Pd8AgZn2 (space group C2/m); DFT-LDA (remark: doubtful: it includes the strain energy of another functional's geometry); formation energy -0.22 eV atom⁻¹
Ti3Mo2 (space group R-3m), (0001) surface, 13.7 Å film; N12; mean density of states in a window of roughly ±0.2 eV centred on EF 1.350 states/eV per atom
Zr2Mo3Si4 (space group P21/c), (010) surface, 6.7 Å film; AM05; mean density of states in a window of roughly ±0.2 eV centred on EF 0.617 states/eV per atom
rhombohedral CaO3Sn (space group #148), Cu-for-Sn substitution, site fraction 1/6; DD-RSH-CAM (remark: doubtful); calculated largest gap near EF 3.205 eV [lab value: undoped CaO3Sn (R-3): band gap = 4.4 eV (powder, optical absorption)]
orthorhombic Ge5Si3 (space group #38), neutral Si-on-Ge antisite defect (site 3 of 4), Ge-rich environment, 48 atoms per supercell; DFT (PBEsol); ΔEf -0.04 eV
Zr3CoSi3 (space group C2/m), Mo substituting for Zr (7-fold site), 1 in 18; r2SCAN meta-GGA; substitution energy E_sub 1.91 eV
orthorhombic C3MoTi2 (space group #62), Sc-for-Ti substitution (site 1 of 2), site fraction 1/16; r2SCAN meta-GGA; mean density of states in a window of roughly ±0.4 eV centred on EF 0.307 states/eV per atom
monoclinic GaIn3N6Sc2 (space group #12); r2SCAN meta-GGA (remark: doubtful); hole conductivity effective mass (directional harmonic mean) 0.478 mₑ